DFT results

Formula; Symmetry; System; Theory; Remark; Electron affinity [eV]; lab value
WSSe; Pnma; free-standing 2D crystal, 3 layers; r²SCAN; -; 3.82; -
MgCd3Zn2S6; -; thin (10-10)-oriented layer, about 12 Å thick ({11-20} on the underlying hexagonal axes), with Se for the outermost S; r²SCAN; -; 3.76; -
Rb3Bi; -; thin (110)-oriented layer, about 10 Å thick, with K for the outermost Rb; r²SCAN; -; 2.71; -
Si; -; (311) face, 6.6 Å film, hydrogen-capped; HSE06; -; 3.16; -
Li2UBr6; C2/m; (110) face, 11.3 Å film; r²SCAN; -; 5.38; -
BeZn2SSe2; Imm2; (100) face, 5.7 Å film; r²SCAN; -; 3.69; -
CrPS3Te; C2/m; free-standing 2D crystal, 1 layer; LDA; -; 5.48; -
PtS2Cl2; C2/m; free-standing 2D crystal, 2 layers; r2SCAN+rVV10; -; 6.18; -
UN2; Fm-3m; (111) surface, 9.0 Å film; LDA+SOC; -; 4.94; -
HfSn2S2Se4; C2/m; sheet, 1 layer; HSE06+D3; -; 5.32; -
K2Cd3SnP4; Cm; (010) face, 8.6 Å film; BEEF-vdW; -; 3.87; -
Cu2SiSeTe2; Cmc2_1; (010) face, 3.5 Å film; HSEsol; -; 3.54; -
AcCN2F; P21/m; (010) surface, 8.2 Å film; HSE06; -; 1.03; -
BiVO4; C2; (100) face, 6.3 Å film; PBEsol; -; 4.93; -
perovskite LuGaO3; Pnma; (100) face, 11.0 Å film; r2SCAN+D4; -; 3.34; -
K2Hg2AsSb; P3m1; (11-20) surface, 7.0 Å film; HSE06; -; 3.40; -
VSe2; -; free-standing 2D crystal; HISS; -; 4.99; -
SrTiO3; P2_1/m; (100) face, 10.8 Å film; PBEsol; -; 2.24; SrTiO3 (perovskite, Pm-3m): electron affinity 4.1 eV (single crystal)
TeO2; Fdd2; (010) face, 10.6 Å film; HSEsol+SOC; -; 2.39; -
KCoCl3; P6_3/mmc; (10-10) face, 5.9 Å film; r²SCAN; -; 3.89; -
ScSbSe3; R3m; sheet, 1 layer; LDA; doubtful; 5.18; -
Ge5SSe3Te; R3m; (11-20) surface, 5.9 Å film; PBEsol; -; 4.27; -
Na3BrI2; Immm; (100) face, 11.0 Å film; rVV10; -; 2.76; -
BaSnF6; Fm-3m; (001) face, 13.6 Å film; HSE06; -; 2.84; -